Computed values

1. rhombohedral Sn5Ge2Si3 [R3m, #160]: PBEsol density of electronic states g(E) within roughly 0.2 eV on either side of the Fermi level 0.187 states/eV per atom
2. orthorhombic CoCrNb [Imma, #74], pressure: 6 GPa: HSE06 density of electronic states g(E) within roughly 0.2 eV on either side of the Fermi level 0.619 states/eV per atom
3. rhombohedral Bi2Sc3 [R-3m, #166]: r2SCAN+rVV10 density of electronic states g(E) within roughly 0.2 eV on either side of the Fermi level 1.012 states/eV per atom
4. Sr2CuZnO4 [P4/mmm], -1% biaxial strain in the (001) plane: HSE06 density of electronic states g(E) within roughly 0.2 eV on either side of the Fermi level 0.065 states/eV per atom, strain energy per atom 2.188 meV per atom, mean in-plane stress σ∥ (positive = tensile) -2.233 GPa
5. orthorhombic AlCuNi [Cmcm, #63]: PBEsol density of electronic states g(E) within roughly 0.2 eV on either side of the Fermi level 0.289 states/eV per atom, polycrystalline shear modulus in the Voigt-Reuss-Hill approximation 62.05 GPa, Hill Young's modulus EH 165.9 GPa, Poisson's ratio (Hill) 0.337, longitudinal sound velocity vl (polycrystalline) 5.957 km s⁻¹, transverse acoustic velocity vT in polycrystalline form 2.955 km s⁻¹
6. rock salt TaC, +1.5% [110] uniaxial strain: PBEsol density of electronic states g(E) within roughly 0.2 eV on either side of the Fermi level 0.312 states/eV per atom, average Fermi velocity 9.478 10⁵ m/s, orientationally averaged unscreened plasma frequency 8.259 eV, mean ρ0 × λ over crystal directions 6.975 10⁻¹⁶ Ω m², strain energy per atom 3.444 meV per atom, uniaxial normal stress (compression negative) 6.905 GPa [lab value: unstrained TaC (Fm-3m): plasma energy 7.9 eV (fit to optical phase data)]
7. tetragonal AlIr2Mo [P4/mmm, #123]: r2SCAN density of electronic states g(E) within roughly 0.2 eV on either side of the Fermi level 0.269 states/eV per atom, average Fermi velocity 7.572 10⁵ m/s
8. tetragonal GaPt2Sr2Ge [P4mm, #99]: HSE06 density of electronic states g(E) within roughly 0.2 eV on either side of the Fermi level 0.569 states/eV per atom
9. tetragonal NbTaHf2C4 [I4/mmm, #139]: r2SCAN density of electronic states g(E) within roughly 0.2 eV on either side of the Fermi level 0.276 states/eV per atom
10. PdPt5Ag2 [Immm], +0.8% uniaxial strain along [001]: rMS-RPBEl density of electronic states g(E) within roughly 0.2 eV on either side of the Fermi level 0.933 states/eV per atom, strain energy per atom 0.404 meV per atom, uniaxial normal stress (compression negative) 1.248 GPa
11. tetragonal GaRhSr2N [P4/mmm, #123]: HSE06 density of electronic states g(E) within roughly 0.2 eV on either side of the Fermi level 0.585 states/eV per atom
12. tetragonal Au3Ti2Mg [P4/mmm, #123]: HSE06 density of electronic states g(E) within roughly 0.2 eV on either side of the Fermi level 0.486 states/eV per atom, spin polarization near EF 14.62 %, highest spin moment of any atom 0.892 μB
13. orthorhombic AlHf2N [Immm, #71]: HSE06 density of electronic states g(E) within roughly 0.2 eV on either side of the Fermi level 0.409 states/eV per atom, average Fermi velocity 5.317 10⁵ m/s, polycrystalline shear modulus in the Voigt-Reuss-Hill approximation 94.83 GPa, Hill Young's modulus EH 237.3 GPa, Poisson's ratio (Hill) 0.251, longitudinal sound velocity vl (polycrystalline) 5.217 km s⁻¹
14. In3Se2S2 [C2/m]: r2SCAN density of electronic states g(E) within roughly 0.2 eV on either side of the Fermi level 0.184 states/eV per atom
15. orthorhombic Al4Cu2Pt [Cmmm, #65]: r2SCAN density of electronic states g(E) within roughly 0.2 eV on either side of the Fermi level 0.178 states/eV per atom, polycrystalline shear modulus in the Voigt-Reuss-Hill approximation 76.90 GPa, Hill Young's modulus EH 195.3 GPa, Poisson's ratio (Hill) 0.270, longitudinal sound velocity vl (polycrystalline) 5.896 km s⁻¹, transverse acoustic velocity vT in polycrystalline form 3.309 km s⁻¹
16. orthorhombic In3CuRh2 [Cmmm, #65]: HISS density of electronic states g(E) within roughly 0.2 eV on either side of the Fermi level 0.285 states/eV per atom
17. cubic ZnPdZrMg [F-43m, #216]: OFR2 density of electronic states g(E) within roughly 0.2 eV on either side of the Fermi level 0.495 states/eV per atom, average Fermi velocity 4.007 10⁵ m/s
18. orthorhombic MoReS4 [Amm2, #38]: r2SCAN+rVV10 density of electronic states g(E) within roughly 0.2 eV on either side of the Fermi level 0.507 states/eV per atom
19. SrGaSn3 [I4mm]: PBEsol density of electronic states g(E) within roughly 0.2 eV on either side of the Fermi level 0.413 states/eV per atom, elastic stiffness coefficient c11 61.59 GPa, elastic stiffness coefficient c12 53.68 GPa, elastic stiffness coefficient c13 29.72 GPa, elastic stiffness coefficient c33 70.98 GPa, elastic stiffness coefficient c44 10.50 GPa
20. Sn4O [Pm-3m]: PBEsol density of electronic states g(E) within roughly 0.2 eV on either side of the Fermi level 0.300 states/eV per atom
21. cubic InZnAgLa [F-43m, #216]: LDA density of electronic states g(E) within roughly 0.2 eV on either side of the Fermi level 0.420 states/eV per atom, average Fermi velocity 7.707 10⁵ m/s
22. ScAuAg [I4mm], -1% uniaxial strain along [110]: HSE12s density of electronic states g(E) within roughly 0.2 eV on either side of the Fermi level 0.287 states/eV per atom, average Fermi velocity 6.655 10⁵ m/s, strain energy per atom 1.104 meV per atom, uniaxial normal stress (compression negative) -1.957 GPa
23. γ′-Ni4N, -2.4% (001) biaxial strain, out-of-plane dimension fixed: LDA density of electronic states g(E) within roughly 0.2 eV on either side of the Fermi level 1.538 states/eV per atom, spin polarization near EF -24.37 %, highest spin moment of any atom 0.503 μB, strain energy per atom 23.33 meV per atom, mean in-plane stress σ∥ (positive = tensile) -17.02 GPa
24. tetragonal LuBaTe2 [P4/mmm, #123], same cell size and shape as BaLaTe2: PBEsol density of electronic states g(E) within roughly 0.2 eV on either side of the Fermi level 0.568 states/eV per atom, average Fermi velocity 5.505 10⁵ m/s, orientationally averaged unscreened plasma frequency 3.798 eV, intraband plasma energy for polarisation parallel to the basal plane 3.816 eV, bare c-axis plasma frequency ωp,c 3.761 eV, mean ρ0 × λ over crystal directions 20.88 10⁻¹⁶ Ω m²
25. rhombohedral Cu3Zn2Ge [R-3m, #166], same cell size and shape as Mg2Cu3Ge: LDA density of electronic states g(E) within roughly 0.2 eV on either side of the Fermi level 0.284 states/eV per atom
26. trigonal Sn2S3 [P-3m1, #164]: LDA density of electronic states g(E) within roughly 0.2 eV on either side of the Fermi level 0.408 states/eV per atom
27. rhombohedral AgMnF6 [R-3, #148]: r2SCAN+rVV10 density of electronic states g(E) within roughly 0.2 eV on either side of the Fermi level 0.469 states/eV per atom, spin polarization near EF -100 %, highest spin moment of any atom 2.561 μB
28. rhombohedral ScMgSe2 [R-3m, #166]: r2SCAN density of electronic states g(E) within roughly 0.2 eV on either side of the Fermi level 0.525 states/eV per atom, average Fermi velocity 3.832 10⁵ m/s, orientationally averaged unscreened plasma frequency 3.521 eV, intraband plasma energy for polarisation parallel to the basal plane 3.864 eV, bare c-axis plasma frequency ωp,c 2.706 eV, mean ρ0 × λ over crystal directions 17.46 10⁻¹⁶ Ω m²
29. Ti6In2N [P-3m1]: vdW-DF2 density of electronic states g(E) within roughly 0.2 eV on either side of the Fermi level 1.286 states/eV per atom
30. orthorhombic AgAuY2 [Amm2, #38]: HSE06 density of electronic states g(E) within roughly 0.2 eV on either side of the Fermi level 0.634 states/eV per atom, average Fermi velocity 4.068 10⁵ m/s
31. tetragonal CuAgV3 [I4mm, #107]: PBEsol density of electronic states g(E) within roughly 0.2 eV on either side of the Fermi level 0.829 states/eV per atom, polycrystalline shear modulus in the Voigt-Reuss-Hill approximation 61.77 GPa, Hill Young's modulus EH 165.8 GPa, elastic stiffness coefficient c11 252.8 GPa, elastic stiffness coefficient c12 145.2 GPa, elastic stiffness coefficient c13 140.1 GPa
32. half-Heusler CuMgSb [F-43m, #216]: r2SCAN density of electronic states g(E) within roughly 0.2 eV on either side of the Fermi level 0.101 states/eV per atom, orientationally averaged unscreened plasma frequency 2.188 eV, mean ρ0 × λ over crystal directions 60.55 10⁻¹⁶ Ω m²